Calculated properties

Compound & Symmetry & Case & Method & Cell volume per atom [A^3/atom] & experimental value \\
\hline
NiPt & R$\bar{3}$m, No. 166 & - & MEAM (force field) & 13 & - \\
InCu$_7$O$_4$ & C2/m, No. 12 & - & DFT-r2SCAN & 14 & - \\
FeCo$_3$ & Pmmm, No. 47 & [010] axis strained uniaxially by -1% & DFT-PBEsol & 11 & - \\
ZnS & P6$_3$mc, No. 186 & - & DFT-PBE & 20 & ZnS (10-layer polytype, P63mc): volume 19.76 Å³/atom (diffraction) \\
PtNiAl2 & P4/mmm & - & DFT-r2SCAN & 13 & - \\
rutile (TiO$_2$) & - & - & SevenNet-l3i5 (machine-learned potential) & 11 & volume 10.41 Å³/atom (diffraction) \\
HfNbN$_2$ & P$\bar{6}$m2, No. 187 & - & DFT-PBEsol & 11 & - \\
NaBaZrBiO$_6$ & I$\bar{4}$m2, No. 119 & - & DFT-PBE & 15 & - \\